ScCu3S3 in P-31m; r2SCAN; V/N: 16.2 Å3/atom
SnPt6Te in I4mm; r2SCAN; V/N: 17.6 Å3/atom
Cr8Se13 in P-1; r2SCAN; V/N: 20.5 Å3/atom
normal spinel magnesium indium oxide; r2SCAN; V/N: 12.8 Å3/atom
Ca2Al6O11 in Pnnm; r2SCAN; V/N: 11.3 Å3/atom
Cu15Al16RhTe16S16 in P1, no spin; B3LYP; V/N: 23.8 Å3/atom
Ca2Gd4Al7Si3O23N in C2; r2SCAN; V/N: 10.9 Å3/atom
Ag6Ta12N5 in C2/m; PBEsol; V/N: 14.6 Å3/atom
Al2ScTe4 in P6_3mc; rev-vdW-DF2; V/N: 30.8 Å3/atom
Pd2Ni13Ta5 in I4/m; r2SCAN; V/N: 12.5 Å3/atom
MgGd3HO5 in Cmc2_1; r2SCAN; V/N: 14.2 Å3/atom
Mo3Zn2O8 in P6_3mc; r2SCAN; V/N: 11.0 Å3/atom; vs measured: volume 11.06 Å³/atom (293 K, diffraction)
BaSn2O5 in P-1; HSE06; V/N: 16.3 Å3/atom
LiCuMgSnS4 in Pc; r2SCAN; V/N: 21.4 Å3/atom
NaCoGa6 in P4/mmm; r2SCAN; V/N: 17.6 Å3/atom
SrPH in R3m; r2SCAN+rVV10; V/N: 20.6 Å3/atom
Be2TeSe in Pca21; r2SCAN+rVV10; V/N: 19.6 Å3/atom
W8Cu7PbO32 in C2; r2SCAN+U; V/N: 11.4 Å3/atom
Ga2La2I in P6_3/mmc; r2SCAN+rVV10; V/N: 27.9 Å3/atom
YLi2SiN3 in P-1; r2SCAN; V/N: 11.5 Å3/atom
Be8Ge8BiP15 in P1; r2SCANh; V/N: 18.0 Å3/atom
Zn3IO6 in R3; r2SCAN; V/N: 11.9 Å3/atom
Cu2La4Te3 in C2/m; PBEsol; V/N: 28.5 Å3/atom
CsSc9In8Hf3Se24 in R-3m; r2SCAN+rVV10; V/N: 27.6 Å3/atom